Computed values

Formula	Space group	System	Method	Remark	V/N [Å³ per atom]	lab value
MgPbSnS<sub>3</sub>	P3m1	-	DFT (PBEsol)	-	22.4	-
MgAl<sub>2</sub>B<sub>6</sub>	P6/mmm	-	r2SCAN meta-GGA	-	8.7	-
K<sub>2</sub>CdGeSe<sub>4</sub>	I-4	-	r2SCAN+SOC	-	30.7	-
PtPd3Mn4	I4/mmm	-	SevenNet-0 (machine-learned potential)	doubtful: it relaxed to a cell whose proportions differ from the given one's by over 8%	15.3	-
LiCdAs	P6<sub>3</sub>mc	-	PET-MAD-S 1.6 (machine-learned potential)	-	20.6	-
TiW	Imma	-	rVV10	-	16.6	-
AlPbO3	P-31m	-	MS-B86bl	-	15.4	-
SrLa<sub>2</sub>Ga<sub>3</sub>	P4/mmm	-	AM05	-	27.0	-
ordered Zr<sub>0.5</sub>Ti<sub>0.5</sub>CoCuIn	P-4m2	-0.8% (110) biaxial strain	PET-MAD-S 1.6 (machine-learned potential)	-	14.9	-
SnC<sub>5</sub>Si<sub>2</sub>	I-4	-	PET-OMAD-S (machine-learned potential)	-	10.2	-
AuAsO4	C2/c	-	r2SCAN meta-GGA	-	15.3	-
Ta<sub>2</sub>WSi<sub>2</sub>	P4/mbm	-	DFT (PBEsol)	-	15.0	-
Ga<sub>2</sub>NAs	P3m1	+1% (11-20) biaxial strain	DFT (PBEsol)	-	16.8	-
BaCaZnSn	F-43m	-	r2SCAN+rVV10	-	31.3	-
V2AlC MAX phase	P63/mmc	-1% biaxial strain in the (10-10) plane	DFT (PBEsol)	-	11.5	-
LaPtBiO<sub>6</sub>	P312	-	DFT-LDA	-	14.1	-
Na<sub>3</sub>TaS<sub>2</sub>Se<sub>2</sub>	Fmm2	-	r2SCAN meta-GGA	-	24.7	-
tetradymite (Bi<sub>2</sub>Te<sub>2</sub>S)	-	-2% [11-20] uniaxial strain	rVV10	-	32.6	unstrained Bi2Te2S (R-3m): volume 32.29 Å³/atom (diffraction)
ScTa<sub>3</sub>Zr<sub>2</sub>	P-62m	-	HSE06 hybrid DFT	-	20.6	-
KCuCl<sub>2</sub>	I-42d	-	DFT (PBEsol)	-	23.3	-
zinc-blende MgSe	F-43m	+0.8% biaxial strain in the (001) plane	r2SCAN meta-GGA	-	26.3	-
MgZnSe2	Pmn21	-	DFT (PBEsol)	-	24.8	-
Zn<sub>2</sub>In	Pmmn	-	DFT (PBEsol)	-	18.6	-
CdI2-type SnSe<sub>2</sub>	-	at 1 GPa	r2SCAN+rVV10+SOC	-	25.5	SnSe2 (P-3m1) at ambient pressure: volume 25.64 Å³/atom (diffraction)